YHg [Pm-3m]; GGA-PBEsol; atomic volume 24.6 A^3/atom; vs experimental value: volume = 24.96 Å³/atom (diffraction)